First-principles data

MS2 predicts that tetragonal AlBAs2 (space group P-4m2, No. 115) (uniaxial [001] strain of -0.8%) has a volume of 18.0 Å³ per atom.

r2SCAN+D4 gives trigonal InGa5N6 (space group P3m1, No. 156) a volume of 11.9 Å³ per atom.

r2SCAN+D3(BJ) gives CdI2-type hafnium(IV) sulfide a volume of 22.2 Å³ per atom.

HSE06 gives C (space group Fd-3m) a volume of 5.6 Å³ per atom. As measured, it has a volume of 5.67 Å³/atom (323 K, diffraction).

PBEsol predicts that trigonal BeCd3STe3 (space group P3m1, No. 156) has a volume of 29.0 Å³ per atom.

OFR2 gives HfTiNbN3 (space group I4mm) (at 3 GPa) a volume of 10.5 Å³ per atom.

r2SCAN predicts that cubic Sr4In6O12Te (space group I-43m, No. 217) has a volume of 23.4 Å³ per atom.

MACE-MPA-0 (machine-learned potential) gives tetragonal InSbSe2 (space group P4/mmm, No. 123) a volume of 26.4 Å³ per atom.

N12 gives Ti2VSi2Ge (space group Cmmm) a volume of 14.0 Å³ per atom.

PBEsol gives tetragonal Nb5Co (space group P4/mmm, No. 123) a volume of 16.3 Å³ per atom.

PET-OMAD-S (machine-learned potential) gives trigonal Mg2Zn2SSe3 (space group P3m1, No. 156) a volume of 23.3 Å³ per atom.

HSE06 predicts that MgLa2O4 (space group Imma) has a volume of 15.8 Å³ per atom.

optB88-vdW predicts that orthorhombic Ti2PtPd3 (space group Pmm2, No. 25) (remark: doubtful: it relaxed to a cell whose proportions differ from the given one's by over 8%) has a volume of 15.5 Å³ per atom.

r2SCAN gives cubic W7Ge (space group Pm-3, No. 200) a volume of 15.8 Å³ per atom.

r2SCAN predicts that cubic MgTlBi (space group F-43m, No. 216) has a volume of 30.1 Å³ per atom.

rev-vdW-DF2 predicts that trigonal Sn3Ge2S10 (space group P-3m1, No. 164) (-2.4% biaxial strain parallel to (0001)) has a volume of 21.3 Å³ per atom.

r2SCAN predicts that scheelite strontium tungsten oxide has a volume of 14.7 Å³ per atom.

HSE06 predicts that tetragonal Ti2NbNi (space group P4/mmm, No. 123) has a volume of 15.4 Å³ per atom.

HSE06 gives cubic TaRhPtCu (space group F-43m, No. 216) a volume of 14.6 Å³ per atom.

PBEsol gives orthorhombic Ta6AgAu3 (space group Amm2, No. 38) a volume of 17.2 Å³ per atom.

LDA predicts that rutile-type iridium(IV) oxide (uniaxial [100] strain of +2%) has a volume of 10.4 Å³ per atom. When unstrained IrO2 (P42/mnm) is measured, the volume is 10.68 Å³/atom (diffraction).

PET-OMat-S (machine-learned potential) predicts that cubic LaYCd2 (space group Fm-3m, No. 225) has a volume of 28.7 Å³ per atom.

r2SCAN gives chalcopyrite copper indium selenide (space group I-42d, No. 122) a volume of 24.6 Å³ per atom. In experiments on it, the volume is 24.24 Å³/atom (diffraction).

PBEsol gives CaSb2O6 (space group C2/m) a volume of 14.1 Å³ per atom. Experimentally, CaSb2O6 (P-31m) has a volume of 13.27 Å³/atom (294 K, diffraction).

r2SCAN predicts that hexagonal Y3Cu2PdIn3 (space group P-62m, No. 189) has a volume of 21.3 Å³ per atom.

SevenNet-0 (machine-learned potential) predicts that Y2SeOF2 (space group P4mm) has a volume of 16.1 Å³ per atom.

r2SCAN predicts that trigonal V5Mo (space group P-3m1, No. 164) (-1.2% biaxial strain parallel to (0001)) has a volume of 13.5 Å³ per atom.

MACE-MPA-0 (machine-learned potential) predicts that orthorhombic Ti3O (space group Cmmm, No. 65) has a volume of 13.4 Å³ per atom. As measured, Ti3O (P-31c) has a volume of 13.72 Å³/atom (diffraction).

HSE06 gives SrClBr (space group R-3m) a volume of 31.4 Å³ per atom.

SOGGA predicts that TaCuAl (space group Imma) has a volume of 14.1 Å³ per atom.

SevenNet-0 (machine-learned potential) predicts that trigonal Ti5Mo (space group P-3m1, No. 164) has a volume of 16.6 Å³ per atom.

LDA predicts that trigonal InGa3P3Sb (space group P3m1, No. 156) (+0.8% biaxial strain parallel to (11-20)) has a volume of 23.2 Å³ per atom.